formula, symmetry, case, method, remark, result, measured
BiTe, P-3m1, -1.6% biaxial strain in the (0001) plane, PET-MAD-S 1.6+D3(BJ) (machine-learned potential), -, ΔE vs. the undeformed cell 2.645 meV atom⁻¹; average in-plane stress (σ_xx + σ_yy)/2 (tensile > 0) -0.783 GPa, -
In₄AlGa₃N₇P, "Pm, no. 6", -, PET-MAD-S 1.6 (machine-learned potential), -, V/N 14.2 A^3/atom, -
face-centered cubic ruthenium, -, -, DFT-PBEsol, -, incompressibility 338 GPa, "Ru (hexagonal, P63/mmc): bulk modulus 321 GPa"
Ga₃AlP₂As₂, "Cm, no. 8", -, DFT-PBE, -, formation energy -0.42 eV atom⁻¹, -
CdZn₃Se₂Te₂, "Pm, no. 6", biaxially strained by +1.2% in the (001) plane, DFT-r2SCAN, -, V/N 27.4 A^3/atom, -
GeSb2Te4, I-4m2, at 2 GPa, DFT-PBEsol, -, V/N 29.5 A^3/atom, -
ordered Cd₀.₅Zn₀.₅S, "R3m, no. 160", -2.4% [0001] uniaxial strain, DFT-r2SCAN, -, effective mass of electrons 0.18 m_e, -
ZrSiC₂, "P3m1, no. 156", -, SevenNet-0 (machine-learned potential), -, incompressibility 198 GPa, -
BaCaTi₂O₆, "Pmm2, no. 25", +4.5% [010] uniaxial strain, DFT-PBE, -, computed minimum vertical band gap 2.321 eV, -
YF3, Fm-3m, -, PW91, -, computed VBM–CBM gap 5.86 eV, -
LuTlSSe, "R3m, no. 160", -, DFT-PBE, doubtful, formation energy -1.41 eV atom⁻¹, -
CaH₂GeO₄, "I4̄2d, no. 122", P = 6 GPa, mBJ, -, computed VBM–CBM gap 6.82 eV, -
MoSi₂C₃, "P3m1, no. 156", -, PET-MAD-S 1.6 (machine-learned potential), -, lowest q = 0 optical phonon frequency ν_opt (minus sign if imaginary) 77.97 cm⁻¹, -
ordered ZnS₀.₂Te₀.₈, "R3m, no. 160", -, LAK, -, harmonic average of the effective mass of holes over crystal directions 0.278 m_e, -
FeCo₂Pt, "Pmm2, no. 25", "under uniaxial strain of +2.4% in the [010] direction, other dimensions fixed", DFT (LDA), -, electronic DOS in a window of about ±0.2 eV centered on the Fermi energy 0.989 states/eV per atom; spin polarization P close to the Fermi level -52.72 %; maximum atom-resolved spin moment 2.653 μB, -
beta-Si3N4, P63/m, -1% biaxial strain in the (10-10) plane, DFT-PBE, -, V/N 10.5 A^3/atom, "unstrained Si3N4 (P63/m): volume 10.39 Å³/atom (150 K, diffraction)"
K₂ZnC₂O₆, "R3̄m, no. 166", -, DFT-PBEsol, -, lowest q = 0 optical phonon frequency ν_opt (minus sign if imaginary) 63.36 cm⁻¹; one-third of the trace of the high-frequency dielectric tensor 2.858; mean long-wavelength refractive index 1.690; n_e − n_o -0.217, -
pyrochlore Sb₂Mn₂O₇, -, -, r2SCAN+rVV10, not the ground state, net spin moment 0.55 μB per atom, -
Zr2SSe3, P3m1, -, PET-OMat-S (machine-learned potential), doubtful: it includes the strain energy of another functional's geometry, formation energy -1.23 eV atom⁻¹, -
TiVO₄, "P4̄2₁m, no. 113", -1% [001] uniaxial strain, PET-OMat-S (machine-learned potential), -, ΔE vs. the undeformed cell 0.877 meV atom⁻¹; axial stress under uniaxial loading (tensile positive) -2.718 GPa, -
Ga3TeS2, -, "sheet, +0.75% uniaxial strain in its plane, at right angles to a shortest lattice vector", HSE06@PBE, -, computed VBM–CBM gap 2.33 eV, -
Mg2Hg4S3Te3, P3m1, -, PET-MAD-S 1.6 (machine-learned potential), -, formation energy -0.61 eV atom⁻¹, -
ordered In₀.₅Al₀.₅P, "P4̄m2, no. 115", biaxially strained by -0.8% in the (001) plane, PET-MAD-S 1.6 (machine-learned potential), -, V/N 22.8 A^3/atom, -
NiAs-type PtSn, -, -3% [112̄0] uniaxial strain, DFT-PBEsol, -, lowest q = 0 optical phonon frequency ν_opt (minus sign if imaginary) 76.15 cm⁻¹, -
tantala, "Cmmm, no. 65", biaxially strained by -2% in the (100) plane, DFT-PBE, -, harmonic average of the effective mass of holes over crystal directions 2.101 m_e; ΔE vs. the undeformed cell 18.10 meV atom⁻¹; average in-plane stress (σ_xx + σ_yy)/2 (tensile > 0) -10.18 GPa, -
K2HgSnCl6, P4/mmm, -, DFT-PBEsol, -, computed VBM–CBM gap 0.00 eV, -
Y5Fe8Ni2, I-4, -, DFT-PBE, -, V/N 16.1 A^3/atom, -
wurtzite SiGe, P63mc, -1.2% biaxial strain in the (11-20) plane, DFT-PBEsol, -, V/N 21.0 A^3/atom, -
BAlAsBi, "P3m1, no. 156", lattice fixed to that of BAlAsSb, DFT (LDA), -, electronic DOS in a window of about ±0.2 eV centered on the Fermi energy 0.352 states/eV per atom; average Fermi velocity 5.550 10⁵ m/s, -
NaLiNbO₂, "P3m1, no. 156", P = 7.5 GPa, DFT-PBE, -, (V − V_0)/V_0 -9.709 %, -
Hf3SiO8, Immm, Immm order, SevenNet-0 (machine-learned potential), -, V/N 11.5 A^3/atom, -
cubic perovskite rubidium germanium iodide, -, -, DFT-PBEsol, -, crystallographic density D_x 4.473 g cm⁻³; average nearest-neighbor distance 3.166 Å; unit-cell parameter a 5.848 Å; average nearest-neighbor distance at the 6-coordinate Ge site 2.924 Å, a = 5.994 Å (diffraction)